{"formula": "LaTaO4", "sg": "Cmc21", "case": "+2% uniaxial strain along [010]", "xc": "PBEsol", "static ε_r": 47.1, "measured": "unstrained LaTaO4 (monoclinic P21/c): static permittivity = 21.2 (ceramic, 300 K, infrared reflectivity fit)"}
{"formula": "Rb2Cd2F4BrCl", "sg": "I4mm", "case": "at 1 GPa", "xc": "PBEsol", "static ε_r": 5.4}
{"formula": "Mg2Cd2ZnSe5", "sg": "Imm2", "xc": "PBEsol", "remark": "doubtful", "static ε_r": 9.2}
{"formula": "Zr2SiGeO8", "sg": "I-4m2", "xc": "PBEsol", "static ε_r": 14.2}